Computed values

Compound & Symmetry & Case & Theory & Remark & Result & observed \\
\hline
C10H3Br2Cl2IN2 & P1 & at 2 GPa & HISS & - & calculated band gap 4.2 eV & - \\
Co-Cu-Ni compound Co₂Cu₅Ni₅ & C2/m & -0.75% biaxial strain in the (001) plane & HSE06 hybrid DFT & - & calculated band gap 0.0 eV & - \\
Ti-Fe-Ir-Pt compound Ti₈Fe₆IrPt & I4/mmm & - & v2-sregTM & - & density of states within about 0.4 eV of the Fermi level 0.759 states/eV per atom & - \\
Co-Cu compound Co₃Cu & P6̄m2 & +1.6% biaxial strain in the (0001) plane & PET-OMat-S (machine-learned potential) & - & volume 11 Å³/atom & - \\
NiRe2O8 & P-3 & spins parallel & rev-vdW-DF2 & - & volume 15 Å³/atom & - \\
CuFeO₂ (copper iron oxide) & C2/m & +1.2% biaxial strain in the (001) plane & DFT (PBEsol) & - & density of states within about 0.4 eV of the Fermi level 0.641 states/eV per atom; largest spin moment on one atom 3.558 μB; energy relative to the unstrained cell 0.880 meV/atom; mean in-plane stress, positive in tension 1.674 GPa & unstrained CuFeO2 (C2/m): ordered moment 4.17 μB (for Fe, 4 K, neutron powder diffraction) \\
Sr₂ZnF₆ (strontium zinc fluoride) & I4/mmm & - & HSE06 hybrid DFT & - & volume 14 Å³/atom & - \\
ReSSe & P63mc & - & rev-vdW-DF2 & - & formation energy -0.3 eV/atom & - \\
C₆H₈B₂O₄ & P1̄ & +1.2% biaxial strain in the (010) plane & HSE06+D3 & - & volume 9 Å³/atom & unstrained C6H8B2O4 (P-1): volume 9.30 Å³/atom (293 K, diffraction) \\
Ca₂ZnGe (calcium zinc germanide) & Fm3̄m & - & r2SCAN meta-GGA & - & bulk modulus 43 GPa & - \\
Mg-Pd-Au compound MgPdAu₆ & I4/mmm & -0.8% biaxial strain in the (001) plane & r2SCAN meta-GGA & - & lattice constant a 4.011 Å; lattice constant c 16.91 Å; density 16.02 g/cm³; mean distance to the nearest neighbour 2.837 Å; shortest distance from Pd to its first shell of neighbours 2.836 Å; longest distance from Pd to its first shell of neighbours 2.849 Å & - \\
Cu3Au-type Ni₃In & - & spins alternating (111) planes & DFT-LDA & - & net magnetic moment 0.0 μB/atom & - \\
Ta-Ru-Fe-Tl compound TaRuFeTl & F4̄3m & - & N12 & - & bulk modulus 215 GPa & - \\
L12 FePt₃ & Pm3̄m & -0.8% biaxial strain in the (001) plane & DFT (PBEsol) & not the ground state & mean in-plane stress, positive in tension -2.763 GPa & - \\
Nb-Cr compound Nb₅Cr & Cmmm & - & TM & doubtful: the cell isn't fully relaxed & volume 17 Å³/atom & - \\
Hf-Nb-Fe compound Hf₃NbFe₄ & P4/mmm & - & DFT (PBEsol) & - & formation energy -0.3 eV/atom & - \\
Ba₂MgN₆Si₆O₆ & R3̄ & - & LMBJ & - & calculated smallest direct gap 6.229 eV & - \\
CoS₂O₇ & P1̄ & - & AM05 & - & net magnetic moment 0.3 μB/atom & - \\
Ti2Ta2Nb2C3 & C2/m & - & DFT (PBEsol) & - & volume 13 Å³/atom & - \\
Cd₄MgHgSe₄Te₂ & Pmm2 & at 3 GPa & r²SCAN0+SOC & - & calculated smallest direct gap 1.990 eV & - \\
In₅SbAs₄ & I4/mmm & at 0.5 GPa & r2SCAN meta-GGA & - & change in volume -0.772 % & - \\
MnGe₃SSe₃ & Cm & - & LMBJ & not the ground state & hole mass (harmonic mean over directions) 0.142 m_e; largest spin moment on one atom 4.187 μB & - \\
Fe₂Sb₃ (iron antimonide) & R3̄c & -1.5% biaxial strain in the (0001) plane & PBEsol+DMFT & - & largest lasting moment of a d shell in the paramagnet 0.383 μB; largest instantaneous moment of a d shell 1.726 μB; mass enhancement of the quasiparticles 1.474 & - \\
Sn₇Ge₇Si₂ & P3m1 & - & DFT (PBEsol) & - & calculated band gap 0.0 eV & - \\